Computed values

Compound, Symmetry, Functional, Result, experiment
Fe7Co, Pmmm, r²SCAN, E_form -0.07 eV per atom, -
RbSrNpCl6, P-31c, r2SCAN+U, magnetic polarization J 0.14 T, -
ScAuP2, P4/nmm, r²SCAN, unscreened Drude ħω_p 4.85 eV; lowest bare plasma energy over all polarisations 2.20 eV; lowest volume plasmon energy Ep 17.36 eV; solar absorptance of an opaque sample 43 %; luminous transmittance T_lum for a 10 nm thin film 22 %; width of the hyperbolic frequency range 0.06 eV, -
alpha-cristobalite SiO2, P41212, r²SCAN, C11 58.2 GPa; C12 4.2 GPa; C13 -8.8 GPa; C33 46.8 GPa; C44 75.1 GPa; C66 27.8 GPa, "C11 = 59.4 GPa (Brillouin scattering), C12 = 3.8 GPa (Brillouin scattering), C13 = -4.4 GPa (Brillouin scattering), C33 = 42.4 GPa (single crystal, Brillouin scattering), C44 = 67.2 GPa (Brillouin scattering), C66 = 25.7 GPa (Brillouin scattering)"